O$_{7}$Tl$_{4}$V$_{2}$ (P$\bar{3}$m1), +1% [1$\bar{1}$00] uniaxial strain | PW91 (remark: doubtful) | average electron effective mass 1.26 m0
Ce$_{3}$Tl (Pm$\bar{3}$m), +3% isotropic strain within the (001) plane | r2SCAN (remark: doubtful) | mean atomic volume 30.2 Å³/atom
ordered Si$_{0.5}$Ge$_{0.25}$Sn$_{0.25}$ (P$\bar{4}$m2), -3% [001] uniaxial strain | PBEsol | energy difference ΔE with respect to the unstrained lattice 5.800 meV/atom | axial stress under uniaxial loading (tensile positive) -2.429 GPa
ReTlS4 (I41/amd, no. 141), at 1 GPa | PET-OMAD-S (machine-learned potential) | mean atomic volume 27.1 Å³/atom
CrN$_{4}$W$_{3}$ (R$\bar{3}$m) | PBE (remark: doubtful) | magnetic moment per atom 0.37 μB/atom
F$_{7}$GaMnSr (C2) | PBE+U | mean atomic volume 13.6 Å³/atom
ordered ZnS$_{0.25}$Se$_{0.25}$Te$_{0.5}$ (Amm2) | PBE0 | calculated bandgap 2.32 eV
Mg$_{7}$Ti (P$\bar{6}$m2), +1.5% isotropic strain within the (0001) plane | PBE | length of lattice vector a 6.451 Å | cell parameter along the c axis 4.984 Å | ρ$_{calc}$ 2.015 g cm⁻³ | mean nearest-neighbor separation 3.097 Å | minimum distance from Ti to its nearest neighbors 3.072 Å | maximum first-shell bond length around titanium 3.226 Å
NbPS$_{4}$ (I$\bar{4}$) | MACE-MPA-0 (machine-learned potential) | lowest zone-center optical phonon frequency (negative if imaginary) 52.20 1/cm
alpha-Hf | WC | DOS within ~0.2 eV of E$_{F}$ 0.801 states/eV per atom | Fermi-surface average of v$_{F}$ 3.926 10⁵ m/s | direction-averaged ω$_{p}$ 4.233 eV | basal-plane Drude plasma energy ħω_p 4.152 eV | c-axis Drude plasma frequency 4.390 eV | orientationally averaged ρλ figure of merit 13.65 10⁻¹⁶ Ω m²
HfTiO4 (P21/c), -1% uniaxial strain along [100] | r2SCANh | calculated minimum direct band gap 3.473 eV
Ge4SeTe3 (C2/m) | optB86b-vdW | calculated minimum direct band gap 0.392 eV
gamma-TiH (P42/mmc), +3% biaxial strain in the (001) plane | PBE | strain along the (001) plane normal -2.780 %
SSeW (P$\bar{3}$m1), +3% isotropic strain within the (0001) plane | HSE06@PBE | calculated bandgap 1.08 eV; vs lab value: SSeW (P3m1): optical gap = 1.84 eV (film, 1 layer, photoluminescence band centre)
Rb2FBr (P4/mbm), +0.5% uniaxial strain along [100] | WC | calculated bandgap 3.88 eV
Bi$_{2}$GeTe$_{4}$, nanosheet | r2SCAN (remark: doubtful) | CBM depth below vacuum 4.16 eV